First-principles data

When trigonal IrZnBr6 (space group P3, #143) is calculated with PET-OMAD-S (machine-learned potential), the formation energy is -0.5 eV per atom.
When orthorhombic Sn3Pd (space group Cmce, #64) ((100) plane strained biaxially by +3%, remaining dimensions unchanged) is calculated with r²SCAN, the mean distance to the nearest neighbour is 2.865 Å, the shortest distance from Pd to its first shell of neighbours is 2.847 Å and the longest distance from Pd to its first shell of neighbours is 2.953 Å.
When hexagonal PdNiPt8La2 (space group P63/mmc, #194) is calculated with GGA-PBEsol, the longitudinal speed of sound in a polycrystal is 4.398 km/s, the transverse speed of sound in a polycrystal is 2.256 km/s and the elastic Debye temperature is 288.0 K.
When orthorhombic ordered K0.5Na2.5As (space group Immm, #71) is calculated with MACE-MPA-0 (machine-learned potential), the lowest optical phonon at the zone centre (negative if imaginary) is 51.74 cm⁻¹.
When tetragonal Cr2B ((001) plane strained biaxially by +2%, remaining dimensions unchanged) is calculated with HSE, the calculated band gap is 0.0 eV. When unstrained Cr2B (tetragonal, I4/mcm) is measured, the band gap is 0 eV (metallic, no gap).
We ran HSE on rhombohedral ordered Mg0.6Hg0.2Zn0.2S (space group R3m, #160) and found that its formation energy is -1.1 eV per atom.
When Ti4AuAsN2 (space group P-6m2) is calculated with LDA (remark: doubtful: it includes the strain energy of another functional's geometry), the formation energy is -1.4 eV per atom.
When trigonal Tm2O2Te (space group P-3m1, #164) is calculated with HSE (remark: doubtful: the run may have ended in a false, metastable or unconverged electronic or spin state), the density of states within about 0.2 eV of the Fermi level is 1.016 states/eV per atom, the spin polarisation near the Fermi level is -88.63 % and the largest spin moment on one atom is 1.672 μB.
We ran SevenNet-l3i5 (machine-learned potential) on rock-salt YSe (space group Fm-3m) (+1.6% uniaxial strain along [001]) and found that its volume is 24 Å³ per atom. Measurements on unstrained YSe (Fm-3m) find a volume of 23.19 Å³/atom (diffraction).
We ran r²SCAN on tetragonal In12NiCo (space group I4/mmm, #139) (biaxial ε∥ = +0.75%, (110) plane) and found that its calculated band gap is 0.0 eV.
When trigonal ordered Mg0.25Zn0.75S0.75Te0.25 (space group P3m1, #156) (under +2.25% shear between [0001] and [1-100]) is calculated with LDA, the calculated smallest direct gap is 0.380 eV.
We ran MACE-MPA-0 (machine-learned potential) on orthorhombic CaCd3O4 (space group Cmmm, #65) and found that its bulk modulus is 114 GPa.
When trigonal Al4Ga2P3As3 (space group P3m1, #156) is calculated with PBEsol+D3(BJ), the calculated smallest direct gap is 1.399 eV.
We ran GGA-PBEsol on tetragonal SnAgPd (space group P4mm, #99) (at 4 gigapascals) and found that its calculated band gap is 0.0 eV.
We ran r²SCAN on tetragonal In5LiS4Se4 (space group P-42m, #111) (-2% strain applied along the [110] axis) (remark: doubtful) and found that its hole mass (harmonic mean over directions) is 0.521 m_e.
When monoclinic ZnBeSe2 (space group Cc, #9) is calculated with MACE-MPA-0 (machine-learned potential), the energy relative to the Cm order is 0.201 meV/atom.
When hexagonal CuTaSi (space group P63/mmc, #194) (at the lattice parameters of HfCuSi) is calculated with SevenNet-0 (machine-learned potential), the shear modulus (Hill average) is 24.71 GPa, the Young's modulus (Hill average) is 66.73 GPa, the elastic constant C11 is 97.46 GPa, the elastic constant C12 is 46.42 GPa, the elastic constant C13 is 71.90 GPa and the elastic constant C33 is 113.6 GPa.
When tetragonal Li2Ni9Fe (space group P4/mmm, #123) is calculated with PET-OMat-S (machine-learned potential), the shear modulus (Hill average) is 70.90 GPa, the Young's modulus (Hill average) is 183.7 GPa, the elastic constant C11 is 201.6 GPa, the elastic constant C12 is 122.1 GPa, the elastic constant C13 is 128.1 GPa and the elastic constant C33 is 188.0 GPa.
We ran r²SCAN on RuAl2 (space group Fddd) (-1% biaxial strain in the (001) plane) and found that its volume is 14 Å³ per atom.
When orthorhombic Pb2CaTe3 (space group Immm, #71) is calculated with MACE-MPA-0 (machine-learned potential), the volume is 35 Å³ per atom.
We ran GGA-PBEsol on C14 Laves phase Co2Ta and found that its volume is 12 Å³ per atom. In experiments on Co2Ta (Fd-3m), the volume is 12.59 Å³/atom (diffraction).
When TaNb6VC4 (space group P3m1) is calculated with r²SCAN+SOC, the calculated band gap is 0.0 eV.
When orthorhombic TiSe3 (space group Cmcm, #63) (biaxial ε∥ = +1.2%, (010) plane) is calculated with r²SCAN+D3(BJ) (remark: doubtful: the gap is so narrow that the bands may be crossed or inverted), the calculated smallest direct gap is 0.198 eV.
We ran r²SCAN on orthorhombic AgY2Mg (space group Amm2, #38) and found that its density is 4.896 g/cm³, its mean distance to the nearest neighbour is 3.058 Å, its lattice constant a is 4.806 Å, its lattice constant b is 3.681 Å, its lattice constant c is 11.88 Å and its shortest distance from Ag to another atom is 2.909 Å.
When chalcopyrite AgGaS2 (space group I-42d) (-0.8% biaxial strain in the (100) plane) is calculated with GW (G0W0@HSE06), the calculated smallest direct gap is 2.591 eV. Experiment gives unstrained AgGaS2 (I-42d) a band gap of 2.73 eV (direct).
When monoclinic Nb2Ru2C3 (space group C2/m, #12) is calculated with r²SCAN, the volume is 12 Å³ per atom.
We ran GGA-PBEsol on orthorhombic Ag6NiCo (space group Cmmm, #65) (remark: doubtful) and found that its spin polarisation near the Fermi level is -33.61 %.
We ran HSE on trigonal Zn2BeSe2Te (space group P3m1, #156) and found that its formation energy is -0.7 eV per atom.
We ran SCAN0 on trigonal Pb3P2Se6 (space group P-3, #147) (uniaxial ε_[1-100] = +2%, ε⊥ = 0) and found that its calculated band gap is 2.1 eV.
We ran PET-OMAD-S (machine-learned potential) on anti-rutile Ti2N (biaxial ε∥ = +2.4%, (100) plane) and found that its volume is 12 Å³ per atom. When unstrained Ti2N (P42/mnm) is measured, the volume is 12.37 Å³/atom (diffraction).
When orthorhombic Ti4N (space group Cmce, #64) (at the lattice parameters of Zr4N) is calculated with r²SCAN, the density of states within about 0.2 eV of the Fermi level is 0.773 states/eV per atom.
We ran HSE12s on orthorhombic ZnCu2Pd6 (space group Fmmm, #69) and found that its density of states within about 0.2 eV of the Fermi level is 0.361 states/eV per atom.